Simulation summary

Task: estimate the HISS result for the monoclinic Na2ZnPH(100) surface [P2_1/m, #11] (film thickness 6.0 Å).
Answer: theoretical band-gap energy 1.61 eV

Q: What does EV93 give for the cubic RhNiCuGa(110) surface [F-43m, #216] (film thickness 6.1 Å)?
A: The theoretical band-gap energy is 0.00 eV.

Task: estimate the PBEsol+DMFT result for tetragonal VMoTaO6 [P-42_1m, #113].
Answer: theoretical band-gap energy 0.00 eV

Q: What does vdW-DF2 give for Na3Bi [P-3c1]?
A: The theoretical band-gap energy is 0.00 eV.
Experimentally, Na3Bi (P63/mmc) has a band gap of 0.3 eV (film, 2 layers, 5 K, scanning tunnelling spectroscopy).

Q: What does HLE16 give for the (11-20) surface of LiAgC2 [P-6m2] (7.5 Å film)?
A: The theoretical band-gap energy is 2.18 eV.

Q: What does DFT-PBEsol give for the monoclinic Ag2F5(110) surface [C2/c, #15] (film thickness 9.6 Å)?
A: The theoretical band-gap energy is 0.00 eV.

Q: What does N12 give for the hexagonal PdSn(10-10) surface [P6_3/mmc, #194] (film thickness 10.6 Å)?
A: The theoretical band-gap energy is 0.00 eV.
When bulk PdSn (B31, Pnma) is measured, the band gap is 0 eV (a metal, no gap).

Task: estimate the DFT (LDA) result for the (001) surface of HfCoAl2 [Cmcm] (9.9 Å film).
Answer: theoretical band-gap energy 0.00 eV